Computed values

## α-GeTe in R3m
PET-OMat-S (machine-learned potential) results
incompressibility: 29 GPa
measured: bulk modulus 49.9 GPa

## ScNbO₄ in P4̄m2
HSE06 results
theoretical lowest direct bandgap: 3.458 eV
measured: ScNbO4 (P2/c): optical gap 4.8 eV (from a fit with excitons, not a Tauc plot, at room temperature, by diffuse reflectance, on a powder)

## K4CuAs2 in R-3m
LAK results
net spin moment: 0.1 μ_B/atom

## Cu3Zn2Al5 in Cm, -1.2% uniaxial strain along [001]
PBEsol+D3(BJ) results
DOS near E_F (about ±0.2 eV): 0.249 states/eV per atom

## ScNbGe2 in Pmn21, +1.5% biaxial strain in the (100) plane
PBE results
volume: 18 Å³/atom

## B₂AlAs₃ in P3m1
MACE-MPA-0 (machine-learned potential) results
volume: 17 Å³/atom

## LiSbSe₂ in R3̄m
r2SCAN+D3(BJ) results
theoretical lowest direct bandgap: 0.856 eV

## YSc₂InN₄ in R3̄m, -2.4% uniaxial strain parallel to [0001]
optB88-vdW results
directional harmonic mean hole mass ⟨1/m_h*⟩⁻¹: 0.574 m_0